Simulation summary

Calculations on HgMg$_{3}$Te$_{4}$ (P$\bar{4}$3m, #215) with r²SCAN+rVV10, with faces that a learned potential relaxed and DFT didn't yield a nanoparticle formation energy ΔE$_{f}$ at a size of 5 nm, using slab models relaxed only with a machine-learned interatomic potential of -0.687 eV/atom.
Experimentally, P2S6Zn2 (C2/m) has an optical gap of 3.3 eV (taking the gap as direct, at room temperature, from a Tauc plot of absorption, on a single crystal). With HSE, we obtain for P$_{2}$S$_{6}$Zn$_{2}$ (P$\bar{1}$, #2) a computed VBM–CBM gap of 4.05 eV.
Calculations on Li$_{2}$N$_{9}$Sc$_{3}$Zr$_{5}$ (Pm, #6) with r²SCAN yield an E$_{form}$ of -1.85 eV/atom.
Calculations on Ca2Ta8C9 (R-3m) with revTPSS yield an E$_{form}$ of -0.56 eV/atom.
With r²SCAN, we obtain for Al$_{2}$CaCu$_{3}$ (Pnma, #62) a mass density of 4.64 g cm⁻³, a decomposition energy ΔE$_{d}$ (compound minus competing phases) of 36 meV/atom, a cohesive energy E$_{c}$ of 3.77 eV/atom and a Fermi-level density of states of 0.40 per eV per atom.
Calculations on Ra3Hf8N12 (P-3m1) with r²SCAN yield a mass density of 10.93 g cm⁻³, a decomposition energy ΔE$_{d}$ (compound minus competing phases) of 56 meV/atom, a cohesive energy E$_{c}$ of 6.52 eV/atom and a Fermi-level density of states of 0.16 per eV per atom.
With the study of a defect (r²SCAN, against HSE06's band edges), we obtain for the point defect $\mathrm{Te_{I}}$ in Al$_{2}$BrI$_{2}$P (I$\bar{4}$2d, #122) an energy of formation of the defect with the Fermi energy at the gap centre, in the growth limit that favours it of 0.79 eV.
Calculations on Ca$_{2}$Ga$_{2}$LaO$_{8}$Y (Pmc2$_{1}$, #26) with r²SCAN yield an E$_{form}$ of -3.00 eV/atom.
Calculations on CoGaHfRu (F$\bar{4}$3m, #216) with r²SCAN yield a bulk modulus B of 207 GPa.
With r²SCAN, we obtain for the (210) facet of Co$_{4}$TaZr (F$\bar{4}$3m, #216) an electron work function of 3.98 eV.
With GGA-PBEsol, we obtain for AlPt$_{5}$Zr (P4/mmm, #123) a mean formation energy of a set of vacancies of 1.91 eV.
Calculations on the (203) facet of Ba$_{3}$CF$_{4}$KN$_{5}$ (Cmme, #67) with band alignment in G0W0 (on r²SCAN's bands) yield a quasiparticle ionisation energy (IE) from G_0W_0 of 5.44 eV and an electron affinity χ at the G_0W_0 level of -0.66 eV.
Calculations on the (001) surface of ZnRhO3 (C2/m) (slab: large) with r²SCAN yield a r2SCAN-calculated oxygen adsorption energy ΔE_O of 3.65 eV, an energy of adsorption of OOH (r²SCAN meta-GGA) of 3.99 eV and a difference in adsorption energy (O minus OOH) at the r2SCAN level of -0.34 eV.
Calculations on Ag$_{2}$CdS$_{2}$Se$_{2}$Sn (P2$_{1}$, #4) with r²SCAN+rVV10 yield a G of 12 GPa and a modulus of elasticity of 33 GPa.
Calculations on Ag2CdGeTeSe3 (Cm) with HSE06 with spin-orbit coupling where it matters, averaged at 300 K, over all directions yield an average hole effective mass (HSE06) of 0.42 m_0.
With r²SCAN, we obtain for Cl$_{2}$Cs$_{2}$F$_{4}$Te (P$\bar{1}$, #2) an atomic volume of 27.8 Å3/atom.
With r²SCAN, we obtain for RhGeP (Pmn21) a total magnetic moment per atom of 0.00 μ_B/atom.
When CdZnSe2 (alloy, F-43m) is measured, the band gap is 2.1 eV (experimental value quoted from Adachi's 2009 compilation). With HSE06+D3, we obtain for CdZnSe2 (P-4m2) a computed VBM–CBM gap of 1.91 eV.
With HSE, we obtain for Li2Ag3Zn2AlF12 (I41/a) a computed min. direct gap of 3.86 eV.
With r²SCAN+D4, we obtain for monoclinic BiLaOS$_{2}$ an E$_{form}$ of -1.99 eV/atom.
Calculations on Cd$_{6}$ClHS$_{7}$Zn (Pm, #6) with HSE yield a computed min. direct gap of 2.31 eV and a computed band gap with SOC of 2.30 eV.
With r²SCAN, we obtain for BiCs$_{3}$O$_{8}$V$_{2}$ (P$\bar{3}$m1, #164) a G of 19 GPa and a modulus of elasticity of 50 GPa.
With r²SCAN, we obtain for the (001) facet of CoFeP (Pnma, #62) an electron work function of 4.48 eV.
With r²SCAN, we obtain for Al$_{2}$N$_{3}$Sc$_{4}$ (P$\bar{3}$m1, #164) a mass density of 3.58 g cm⁻³, a decomposition energy ΔE$_{d}$ (compound minus competing phases) of 128 meV/atom, a cohesive energy E$_{c}$ of 5.69 eV/atom and a Fermi-level density of states of 0.37 per eV per atom.
As measured, Na4O12Si3Zr2 (R-3c) has a formation enthalpy of -1519.3 kcal/mol (298 K). With r²SCAN, we obtain for Na$_{4}$O$_{12}$Si$_{3}$Zr$_{2}$ (R$\bar{3}$c, #167) an E$_{form}$ of -2.98 eV/atom.
With HSE, we obtain for AlCsGaRbSe$_{4}$ (C2, #5) a computed min. direct gap of 3.46 eV and a computed band gap with SOC of 3.43 eV.
Calculations on the (114) facet of AcAl$_{2}$ (I4$_{1}$/amd, #141) with r²SCAN yield an electron work function of 3.42 eV.
With r²SCAN, we obtain for Co$_{3}$Pd$_{4}$Rh$_{2}$ (R$\bar{3}$m, #166) a bulk modulus B of 204 GPa.
As measured, TaSi2 (P6422) has a bulk modulus of 192.5 GPa (295 K, resonant ultrasound spectroscopy). Calculations on TaSi2 (I4/mmm) with r²SCAN yield a bulk modulus B of 192 GPa.
Calculations on Fe2TiO5 (Cmc21) with r²SCAN+U yield a maximum on-site magnetic moment of 3.89 μ_B, a magnetization of 0.00 T and an energy advantage of parallel spin alignment over the best alternative arrangement of -159 meV per magnetic atom.
With r²SCAN+U, we obtain for Mg$_{3}$Ni$_{4}$O$_{8}$ (R$\bar{3}$m, #166) a maximum on-site magnetic moment of 1.70 μ_B, a magnetization of 0.00 T and an energy advantage of parallel spin alignment over the best alternative arrangement of -2 meV per magnetic atom.
Calculations on Ca$_{15}$Ge$_{7}$O$_{32}$Si$_{2}$ (P1, #1) with r²SCAN yield a mass density of 3.48 g cm⁻³, a decomposition energy ΔE$_{d}$ (compound minus competing phases) of 32 meV/atom and a cohesive energy E$_{c}$ of 5.66 eV/atom.